Simulation summary

r2SCAN gives BaTaNbO6 [Cm, #8] (remark: without LO-TO splitting) a highest-frequency Γ mode without LO–TO splitting of 850 1/cm.
HSE06 gives Mg2Zn3SSe4 [R3m, #160] (+0.8% (10-10) biaxial strain) (remark: without LO-TO splitting) a highest-frequency Γ mode without LO–TO splitting of 333 1/cm.
PBEsol gives SrPdAg4 [P-6m2] (on the lattice of SrPdCu4) (remark: without LO-TO splitting) a highest-frequency Γ mode without LO–TO splitting of 355 1/cm.
HSE06 gives FeNi3Al4 [P4/mmm, #123] (-2.4% (100) biaxial strain) (remark: without LO-TO splitting) a highest-frequency Γ mode without LO–TO splitting of 470 1/cm.
r²SCAN+D3(BJ)-ATM gives α-PbO2-type GeO2 (under +3% shear between [010] and [100]) (remark: without LO-TO splitting) a highest-frequency Γ mode without LO–TO splitting of 831 1/cm. Measurements on unstrained GeO2 (rutile, P42/mnm) find a highest zone-centre phonon of 870 cm⁻¹ (single crystal, nonpolarized backscattering Raman).
HISS gives MoPt2 [Immm] (remark: without LO-TO splitting) a highest-frequency Γ mode without LO–TO splitting of 194 1/cm.
HSE06 predicts that CV2 [P-3m1, #164] (uniaxial [0001] strain of +3%, laterally clamped) (remark: without LO-TO splitting) has a highest-frequency Γ mode without LO–TO splitting of 688 1/cm.
PET-OMat-S+D3(BJ) (machine-learned potential) gives stibnite Sb2S3 [Pnma, #62] (+1.5% (001) biaxial strain) (remark: without LO-TO splitting) a highest-frequency Γ mode without LO–TO splitting of 322 1/cm.